DFT results

Compound  Symmetry  Theory  Remark  Computed bandgap [eV]  measured
Li₄NbS₂Cl₃  P6̄m2, hexagonal  HSE06+D3  -  1.6  -
IrP3H6  R32  HSE  -  3.4  -
RbAu₃Se₂  P3̄m1, trigonal  HSE  -  2.2  -
Tl₂BaF₈  C2/m, monoclinic  G0W0 with spin-orbit coupling  -  5.0  -
Li3MoCl6  R3m  r2SCAN+D4  -  2.4  -
MnAs8Te  Pc  r²SCAN  -  0.5  -
yttrium orthoniobate (YNbO₄)  P2/c, monoclinic  DD-r2SCANH with spin-orbit coupling  -  5.8  YNbO4 (C2/c): band gap = 4.1 eV (powder, absorption edge and luminescence excitation)
Li₂ZnSiS₄  I4̄2m, tetragonal  HSE  -  3.9  Li2ZnSiS4 (orthorhombic): band gap = 3.9 eV
Cs₃Au₃SbAs  P2₁/m, monoclinic  r2SCAN+rVV10  -  1.5  -
Li₃CuSiO₄  Fmm2, orthorhombic  HSE  -  3.7  -
Li₂VCl₄  Cmmm, orthorhombic  HSE  -  4.5  -
Mg₃Ti₂O₇  P1̄, triclinic  r²SCAN  -  3.6  -
TmCuS2  Pnma  r²SCAN  4f levels left out  1.9  -
Si₄O₇(OH)₂  C2/c, monoclinic  r2SCAN+rVV10  -  6.4  -
Li₂Tl  P6/mmm, hexagonal  r²SCAN  -  0.0  -
Li2ScCu2Al  P3m1  GGA-PBE  -  0.0  -
LiBO2  Pc  r2SCANh  -  7.1  LiBO2 (P21/c): optical gap = 7.56 eV (vacuum-UV transmission cutoff)
As₂SeS  P1, triclinic  rev-vdW-DF2  -  0.6  -
calcium silicon nitride (CaSiN₂)  P2₁2₁2₁, orthorhombic  HSE  -  5.4  CaSiN2 (orthorhombic, Pbca): optical gap = 4.16 eV (powder, diffuse reflection spectrum)
tetralithium silicate (Li₄SiO₄)  I4₁/amd, tetragonal  HSE  -  6.6  -
Cs₃Ba₆Ge₂Cl₇  P3̄1m, trigonal  r²SCAN  -  0.4  -
K2HfSb2  Ibam  r²SCAN  -  0.6  -
manganese(III) arsenate (MnAsO₄)  C2/c, monoclinic  r2SCAN+U  -  1.2  -
RbCu₂I₃  Cmcm, orthorhombic  HSE  -  3.6  -
CsLuMo₂O₈  Pccm, orthorhombic  HSE  -  5.0  -
Rb₂SnTeO₆  P3̄1c, trigonal  HSE  -  4.3  -
Tl₂Au₄S₃  Pmmn, orthorhombic  HSE  -  1.7  Tl2Au4S3 (phase not stated): band gap = 1.63 eV (direct)
SrBiF5  P63/mmc  GGA-PBE  -  4.8  -
LaPTe  P2₁/m, monoclinic  HSE  -  0.9  -
Na₂ZnSiSe₄  I4̄, tetragonal  HSE  -  3.3  -
Cr3F7  P-1  r2SCAN+U  -  2.3  -
K₂NaSb  P6₃/mmc, hexagonal  HSEsol  -  1.0  -